| crystal | symmetry | system | theory | remark | result | measured |
|---|---|---|---|---|---|---|
| ordered In<sub>0.5</sub>Al<sub>0.5</sub>N | R3m, no. 160 | - | GGA-PBEsol | - | volume 13 Å³ per atom | - |
| CoCuCsF<sub>6</sub> | Imma, no. 74 | - | PBE+U | - | lattice constant a 7.336 Å; lattice constant b 7.433 Å; lattice constant c 10.35 Å | - |
| ordered Hf<sub>0.5</sub>Zr<sub>0.5</sub>O<sub>2</sub> | Pban, no. 50 | - | r²SCAN | - | energy relative to the P4/nbm structure -14.64 meV/atom | - |
| HAlO2 | Pa-3 | +0.8% uniaxial strain along [001] | HSE06@PBE | - | computed smallest direct gap 7.330 eV | - |
| FeGe<sub>2</sub> | Fmmm, no. 69 | under biaxial strain of +2% in the (110) plane | GGA-PBEsol | doubtful: the run may have ended in a false, metastable or unconverged electronic or spin state | density of states within about 0.4 eV of the Fermi level 0.507 states/eV per atom; largest spin moment on one atom 1.315 μB | unstrained FeGe2 (I4/mcm): ordered moment = 1 μB (for Fe, 4.2 K, approximate) |
| T2-Al<sub>2</sub>MgC<sub>2</sub> | P-3m1, no. 164 | under biaxial strain of -0.8% in the (11-20) plane | DFT-LDA | - | volume 11 Å³ per atom | unstrained Al2MgC2 (P-3m1): volume = 11.49 Å³/atom (298 K, diffraction) |
| Ca2TiRuO6 | I4/m | - | GGA-PBE | - | density of states at the Fermi level 0.260 states/eV per atom; spin polarisation near the Fermi level -99.99 %; largest spin moment on one atom 1.059 μB | - |
| WNbC<sub>2</sub> | Pmm2, no. 25 | - | r²SCAN | - | density 11.35 g/cm³; mean distance to the nearest neighbour 2.212 Å; lattice constant a 2.854 Å; lattice constant b 2.979 Å; lattice constant c 5.173 Å; mean distance from the Nb site to its 6 nearest neighbours 2.264 Å | - |
| Sn<sub>3</sub>HfTe<sub>8</sub> | R-3m, no. 166 | - | WC | - | volume 32 Å³ per atom | - |
| NbTaC | P3m1, no. 156 | ordering with P3m1 symmetry, 10% of pairs unlike | GGA-PBEsol | doubtful: it includes the strain energy of another functional's geometry | energy of formation -0.6 eV per atom | - |
| In | I4/mmm, no. 139 | - | GGA-PBE | - | bulk modulus 35 GPa | bulk modulus = 39.23 GPa (298 K) |
| SnCSi2O8 | P3m1 | - | MACE-MPA-0+D3(BJ) (machine-learned potential) | - | volume 18 Å³ per atom | - |
| YLaMgO<sub>4</sub> | I4mm, no. 107 | at 6 GPa | WC | - | computed smallest direct gap 2.734 eV | - |
| ordered TiTa<sub>0.5</sub>Nb<sub>0.5</sub>N<sub>2</sub> | R3m, no. 160 | under biaxial strain of -0.8% in the (0001) plane | r²SCAN | - | strain normal to the (0001) plane 0.865 % | - |
| Cu2TeSe | P-6m2 | -3% biaxial strain in the (0001) plane, other dimensions held | GGA-PBE | - | density of states within about 0.2 eV of the Fermi level 0.535 states/eV per atom; energy relative to the unstrained cell 21.30 meV/atom; mean in-plane stress, positive in tension -6.423 GPa | - |
| La2S2Te | I4/mmm | at 2 GPa | GW (G₀W₀@PBE) | - | computed smallest direct gap 1.716 eV | - |